DFT results

crystal, space group, case, method, result, observed
SrCO3, R32, -, MS-PBEl, calculated smallest direct gap 5.341 eV, -
Sc2Hf2O5Se2, I4/mmm, -, DD-RSH-CAM, calculated smallest direct gap 2.809 eV, -
Ba3MoO6, C2/m, -, DFT-HSE06, calculated smallest direct gap 3.783 eV; direction-averaged hole mass m_h (harmonic mean) 1.752 m0; Voigt–Reuss–Hill shear modulus 22.29 GPa; E_Hill 62.16 GPa; ν (Hill average) 0.394; longitudinal sound speed in the polycrystalline material 4.615 km s⁻¹, -
SiBr3, R-3, at p = 4 GPa, GW (G0W0 from HSE06), calculated smallest direct gap 6.548 eV, -
ordered CuIn0.5Ga0.5Te2, I-4, +0.75% isotropic strain within the (110) plane, PBE0, calculated smallest direct gap 1.639 eV, "CuIn0.5Ga0.5Te2 (alloy, I-42d): band gap 1.27 eV (film, optical absorption)"
ZnAl4As4S, R3m, +2.4% biaxial (0001) strain at constant perpendicular cell length, DFT-r2SCAN, calculated smallest direct gap 1.803 eV, -
ordered MgSe0.8Te0.2, R3m, -, evGW0@r2SCAN, calculated smallest direct gap 3.312 eV, -
ordered In0.75Al0.25P, I-42m, -, LDA (VWN), calculated smallest direct gap 0.962 eV, "In0.75Al0.25P (alloy, P63mc): band gap 2.05 eV (nanostructure, 300 K, cathodoluminescence)"
BaPbF2Br2, P4mm, -, DFT (LDA), calculated smallest direct gap 3.098 eV, -
ordered Rb0.5K2.5P, P3m1, -, DFT-HSE06, calculated smallest direct gap 0.864 eV, -
RbPdO6Br, P312, using the CsPdO6Br cell parameters, DFT (LDA), calculated smallest direct gap 1.544 eV, -
MgCu2GeSeTe3, Cm, -, DFT-HSE06, calculated smallest direct gap 1.016 eV; direction-averaged hole mass m_h (harmonic mean) 0.278 m0, -